First-principles data

| Formula | Symmetry | Theory | Result | observed |
|---|---|---|---|---|
| Li4ON2 | P4/mmm, no. 123 | r²SCAN | calculated direct band gap 2.06 eV | - |
| CuSbTeS | Pnma, no. 62 | HSE | calculated direct band gap 1.02 eV; calculated E_g^SOC 0.78 eV; crystal density 5.74 g cm⁻³; energy above the convex hull of competing phases 34 meV atom⁻¹ | - |
| CaCu2SnO4 | C2/m | HSE | calculated direct band gap 2.27 eV | - |
| calcite-type InBO3 | R-3c, no. 167 | r²SCAN | calculated direct band gap 4.04 eV | - |
| Ca3Ta2Nb4O12 | Pmm2, no. 25 | HSE | calculated direct band gap 2.22 eV | - |
| Ca2Ta2O7 | P2_1, no. 4 | HSE | calculated direct band gap 4.94 eV | - |
| PtSnS4 | P2/m, no. 10 | HSE06+D3 | calculated direct band gap 2.01 eV; crystal density 6.26 g cm⁻³; energy above the convex hull of competing phases 5 meV atom⁻¹ | - |
| alpha-AlPO4 | - | r²SCAN | calculated direct band gap 6.60 eV | - |
| CsBaSb | Pnma, no. 62 | HSE | calculated direct band gap 1.89 eV; calculated E_g^SOC 1.84 eV | - |
| PbCm2S4 | I-42d | HSE | calculated direct band gap 3.00 eV; crystal density 8.66 g cm⁻³; energy above the convex hull of competing phases 39 meV atom⁻¹ | - |
| Cd2Nb2O7 | Fd-3m, no. 227 | HSE | calculated direct band gap 4.09 eV; calculated E_g^SOC 3.59 eV; crystal density 6.22 g cm⁻³; energy above the convex hull of competing phases 13 meV atom⁻¹ | density 6.28 g/cm³ (cubic, 298 K) |
| Be2BPN4 | Pc, no. 7 | HSE | calculated direct band gap 6.80 eV; crystal density 3.35 g cm⁻³; energy above the convex hull of competing phases 27 meV atom⁻¹ | - |
| Na3Li(CN2)2 | R-3, no. 148 | HSE | calculated direct band gap 4.74 eV | - |
| Mg3In2GaAs3Se3 | P3m1, no. 156 | HSE | calculated direct band gap 0.41 eV; crystal density 4.33 g cm⁻³; energy above the convex hull of competing phases 50 meV atom⁻¹ | - |
| PbV4O12 | Pbcn | HSE | calculated direct band gap 2.52 eV | - |
| V2WO8 | P2_12_12_1, no. 19 | r²SCAN+U | calculated direct band gap 2.25 eV | - |
| InAlS2 | R3m, no. 160 | HSE06+D3 | calculated direct band gap 2.64 eV; calculated E_g^SOC 1.91 eV; crystal density 3.74 g cm⁻³; energy above the convex hull of competing phases 190 meV atom⁻¹ | - |
| SrTa2O6 | P-31m, no. 162 | r²SCAN | calculated direct band gap 4.96 eV; calculated E_g^SOC 4.92 eV | SrTa2O6 (orthorhombic, Pnma): band gap 4.4 eV |
| Ga2Al3Ge10P5 | Pmm2 | HSE | calculated direct band gap 1.01 eV | - |
| Nb3TeI7 | P6_3mc, no. 186 | HSE | calculated direct band gap 1.24 eV | - |
| CsMnBi | P4/nmm, no. 129 | HSE | calculated direct band gap 1.27 eV | - |
| MoO3 | C2, no. 5 | r²SCAN+U | calculated direct band gap 2.11 eV | MoO3 (orthorhombic alpha-MoO3, Pnma): smallest direct gap 3.2 eV (nanostructure, diffuse reflectance spectroscopy) |
| Cs2Hg3SiTe6 | C2/c | HSE | calculated direct band gap 1.60 eV | - |
| SiN2 | Pa-3, no. 205 | HSE | calculated direct band gap 7.32 eV | - |